Simulation summary

* NF3 [R3m]: r2SCAN theoretical bandgap 7.44 eV
* Be2TeSe [I-42d, tetragonal]: DD-r2SCANH with spin-orbit coupling theoretical bandgap 3.19 eV
* InAl2Sb3 [Cmc21]: HSE06 theoretical bandgap 1.36 eV
* orthorhombic zinc germanium nitride [Pna21, orthorhombic]: HSE06 theoretical bandgap 3.25 eV; vs observed: band gap 3.4 eV (beta-NaFeO2-type orthorhombic, powder, UV-vis diffuse reflectance)
* FeTi4Ge2TaO16 [C2/m, monoclinic]: r2SCAN+U theoretical bandgap 2.25 eV
* MgPdO3 (magnesium palladium oxide) [R-3, rhombohedral]: r2SCAN+rVV10 theoretical bandgap 2.00 eV
* NaSnB6 (sodium tin boride) [Cmce, orthorhombic]: r2SCAN theoretical bandgap 2.07 eV
* GaAlSiO4 [Pna21, orthorhombic]: r2SCAN theoretical bandgap 3.27 eV
* Nb3As2Te2 [R3m]: optB86b-vdW theoretical bandgap 0.00 eV
* bismuth nickelate [P212121, orthorhombic]: r2SCAN+U theoretical bandgap 1.04 eV; vs observed: BiNiO3 (triclinic distorted perovskite, P-1): band gap 1.1 eV (powder, soft X-ray emission and absorption)
* Te8S [C2]: HSE06 theoretical bandgap 1.06 eV
* K2Se3 [Aea2]: DD-r2SCANH with spin-orbit coupling theoretical bandgap 2.03 eV
* Cd2GeSiAs4 [I-4]: HSE06 theoretical bandgap 1.01 eV
* cinnabar-type mercury selenide: r2SCAN theoretical bandgap 1.34 eV; vs observed: HgSe (F-43m): band gap 0.0 eV (zero-gap material)
* In3AsP2 [Imm2, orthorhombic]: HSE06 theoretical bandgap 0.98 eV
* silicon disulfide [P-4m2, tetragonal]: HSE06 theoretical bandgap 2.62 eV
* ThGe4S6 [P-1, triclinic]: DD-RSH-CAM with spin-orbit coupling theoretical bandgap 2.22 eV
* ScHS [P63/mmc]: r2SCAN theoretical bandgap 1.34 eV
* Be2PoTe [R3m, rhombohedral]: r2SCAN+rVV10 theoretical bandgap 1.91 eV
* Ca3Al2Ge3O12 [C2, monoclinic]: r2SCAN theoretical bandgap 4.05 eV; vs observed: Ca3Al2Ge3O12 (garnet, Ia-3d): optical gap 6.0 eV (approximate, absorption edge near 210 nm, diffuse reflectance)
* scandium aluminate [P63/mmc, hexagonal]: GW (G0W0 from r2SCAN) theoretical bandgap 7.12 eV
* LaZnO2F [Pnma]: HSE06 theoretical bandgap 3.87 eV
* Ru5Os4Ga3Al3Si9 [P-1, triclinic]: HSE06 theoretical bandgap 0.78 eV
* BaNb2O6 [R3m]: G0W0 with spin-orbit coupling theoretical bandgap 3.66 eV; vs observed: BaNb2O6 (C2221): band gap 3.84 eV (powder, diffuse reflectance)